## trigonal MgPb3Sn2Te6 [P3m1]
PBE0 results
theoretical E_gap: 1.32 eV

## CoCuAl4O8 [F-43m]
DFT-LDA results
theoretical E_gap: 0.00 eV

## monoclinic Mg2Sn2PAs3 [Pm]
HSE12s results
theoretical E_gap: 0.34 eV

## triclinic C54H58Si2 [P-1]
PBE0 results
theoretical E_gap: 1.67 eV

## Pd3Au2AgPb2 [Amm2], on the lattice of Ni3Au2AgPb2
r2SCAN meta-GGA results
theoretical E_gap: 0.00 eV

## FeSbO4 [I41md], +2.4% biaxial strain in the (001) plane, other dimensions held
HSE03 results
theoretical E_gap: 2.50 eV

## cubic ordered PbSe0.5Te0.5 [Fd-3m]
evGW@r²SCAN results
theoretical E_gap: 0.93 eV
experiment: PbSe0.5Te0.5 (alloy, Fm-3m): band gap 0.3 eV (300 K, optical gap)

## trigonal AlB2N2P [P3m1], at 6 GPa
WC results
remark: doubtful: the gap is so narrow that the bands may be crossed or inverted
theoretical E_gap: 0.05 eV

## RbLiHgSe2 [I-4m2]
PBEsol+SOC results
theoretical E_gap: 0.61 eV

## trigonal ZrAs2O6F2 [P-3m1], +1.2% uniaxial strain along [0001]
GW (G0W0@HSE06) results
theoretical E_gap: 7.45 eV

## orthorhombic Lu2Co3NiSi4 [C222]
DFT-LDA results
theoretical E_gap: 0.00 eV

## trigonal ordered CrS1.5Se0.5 [P3m1]
HSE06+D3(BJ) results
theoretical E_gap: 0.65 eV

## triclinic C3Se8 [P-1]
HSE06+D3 results
theoretical E_gap: 1.95 eV

## rhombohedral ScInB2O6 [R-3]
HSE06 hybrid DFT results
theoretical E_gap: 5.98 eV

## triclinic C17H22B10 [P-1], at 2 GPa
PBE0 results
theoretical E_gap: 3.25 eV

## 3R-tungsten disulphide [R3m]
r²SCAN+D3(BJ) results
theoretical E_gap: 1.15 eV
experiment: optical gap 2.07 eV (3R)